{"compound": "Nb12Ge3Sb", "space_group": "Fm-3", "system": "(3 1 2) face", "method": "DFT (r2SCAN)", "γ_surf [J m-2]": 2.07}
{"compound": "ZnGa2GeN4", "space_group": "I-42m", "method": "hybrid DFT (HSE06)", "theoretical E_gap [eV]": 3.00, "experiment": "ZnGa2GeN4 (alloy, P63mc): band gap 3.02 eV"}
{"compound": "Ag2SiAs2", "space_group": "I-42d", "method": "DFT (r2SCAN)", "net magnetic moment μ [μ_B/atom]": 0.00}
{"compound": "Pb4CaSe5", "space_group": "I4/mmm", "method": "r2SCAN+rVV10", "shear modulus of elasticity [GPa]": 30, "Young's modulus [GPa]": 77}